Calculations on TiO2 (Pnma, orthorhombic) with DFT-HSE06 yield a computed min. direct gap of 4.692 eV. As measured, TiO2 (anatase, I41/amd) has a smallest direct gap of 3.98 eV (experiment quoted from earlier work). With DFT-r2SCAN, we obtain for the (010) surface of In2GaN2As (Imm2, orthorhombic) (7.5 Å thick film) (remark: doubtful: it includes the strain energy of another functional's geometry) a surface energy of 0.9 J m-2. With DFT-r2SCAN, we obtain for Mg4AsBrCl4 (Amm2) a crystal density of 2.579 g cm⁻³, a nearest-neighbor distance averaged over all atoms of 2.505 Å, an a-axis length of 5.241 Å, a unit cell dimension b of 13.21 Å, a unit cell dimension c of 7.326 Å and an average distance from Cl to its 3 nearest neighbors of 2.533 Å. With DFT-r2SCAN, we obtain for NaReO4 (C2/c, monoclinic) a computed maximum bandgap in the neighbourhood of the Fermi energy of 3.855 eV and a computed energy gap between occupied and unoccupied states of 3.855 eV. With DFT (LDA), we obtain for the (001) surface of rock-salt RbCl (Fm-3m) (13.1 Å film) an E_vac − E_VBM of 6.3 eV. With DFT-PBEsol, we obtain for the (100) surface of PbFCl-type BaFI (4.6 Å thick film) a nearest-neighbor distance averaged over all atoms of 2.844 Å, a distance between the top and bottom atomic planes of the slab of 4.055 Å and a smallest interatomic separation of 2.553 Å. With DFT-PBE, we obtain for a neutral Ni vacancy in ScNi2Si2 (I4/mmm, tetragonal) (25 atoms per supercell) an average nearest-neighbor outward relaxation at the defect site of -0.209 Å and a largest host-atom relaxation distance of 0.210 Å. Calculations on the (010) surface of Cu2GeSe3 (Cc, monoclinic) (11.9 Å thick film) with MACE-MPA-0+D3(BJ) (machine-learned potential) yield a surface energy of 0.6 J m-2. With HSE06+D3(BJ), we obtain for Li2ZnCl4 (Fd-3m, cubic) a computed band gap of 5.9 eV. Calculations on SnGe (P-6m2, hexagonal) with DFT (LDA) yield a density of states within about 0.2 eV of the Fermi energy of 0.031 states/eV per atom. With PET-MAD-S 1.6 (machine-learned potential), we obtain for the (111) surface of bcc W (15.6 Å thick film) a surface energy of 4.0 J m-2. Experimentally, W (Im-3m) has a mean surface energy of 2.9 J/m² (crystal-vapor). With PBE+D3, we obtain for In6Ga6TeS2Se9 (P31m, trigonal) (remark: doubtful: it includes the strain energy of another functional's geometry) a mixing enthalpy with respect to P3m1 In2Ga2SSe3 and P3m1 In2Ga2TeSe3 of -4.605 meV atom⁻¹. With DFT-PBE, we obtain for a neutral O vacancy (6-fold site) in Sr2ZrTiO6 (I4/m, tetragonal) (30 atoms per supercell) (remark: doubtful: the moment doesn't fit the electron count, so bands are partly filled on this k-mesh) a total spin magnetic moment of the cell of 1.009 μ_B and a maximum site-projected spin moment of 0.130 μ_B. With WC, we obtain for the (100) surface of PtCuAl4 (I422, tetragonal) (12.2 Å thick film) a surface energy of 1.7 J m-2. Calculations on millerite (NiS) (R3m) with DFT-PBEsol yield an a-axis length of 9.409 Å, a unit cell dimension c of 3.093 Å, a crystal density of 5.720 g cm⁻³, a nearest-neighbor distance averaged over all atoms of 2.211 Å and a smallest interatomic separation of 2.211 Å. When it is measured, a = 9.59, c = 3.14 Å (millerite type, low-temperature phase) and the density is 5.5 g/cm³ (rhombohedral). With r2SCAN+rVV10, we obtain for a sheet of In2SeS (Pm) (1 layer) an E_vac − E_VBM of 6.4 eV.